First-principles data

CdSe(11-20) surface [P6_3/mmc, No. 194], thickness t = 8.1 Å / GGA-PBE / VBM depth below vacuum 5.91 eV; vs experimental value: CdSe (P63mc): ionisation energy 6.6 eV (photoemission threshold)
PtPd [C2/m], (100) surface, 9.1 Å film / GGA-PBEsol (remark: doubtful: it includes the strain energy of another functional's geometry) / γ_surf 1.86 J/m2
KLaTi2O6(100) surface [I-42m, No. 121], thickness t = 5.5 Å / SevenNet-l3i5 (machine-learned potential) / γ_surf 0.59 J/m2
Mn3Ir [P63/mmc] / r²SCAN / D(E) averaged from about 0.4 eV below to about 0.4 eV above EF 1.022 states/eV per atom
Sb4S3SeTe2, two-dimensional crystal / r2SCAN+D3(BJ) (remark: doubtful) / E_vac − E_CBM 4.39 eV
FeNiB2(100) surface [I-4m2, No. 119], thickness t = 7.4 Å / GGA-PBE / D(E) averaged from about 0.2 eV below to about 0.2 eV above EF 0.573 states/eV per atom / spin polarization P close to the Fermi level -25.54 % / largest on-site spin moment 1.688 μB
In3Al2P5(100) surface [I-4m2, No. 119], thickness t = 8.1 Å / GGA-PBE / E_vac − E_CBM 4.13 eV
Al3GaO6 [Cm], N substituting for O (site 3 of 6), 1 in 24 / WC / total spin moment per cell 1 μB / largest on-site spin moment 0.567 μB
Pb3GeSn2 [P3m1] / GGA-PBE / E_f 0.20 eV/atom
Ta4NbN5 [P-6m2, No. 187] / GGA-PBE / D(E) averaged from about 0.4 eV below to about 0.4 eV above EF 0.068 states/eV per atom
zinc-blende GaN [F-43m], (110) surface, 11.0 Å film / DFT-LDA / mean nearest-neighbour distance 1.896 Å / film thickness measured between the outermost atomic centers 9.506 Å / minimum nearest-neighbour distance 1.826 Å
In2WO6 [P42/mnm], (001) surface, 19.3 Å film / GGA-PBE / VBM depth below vacuum 4.78 eV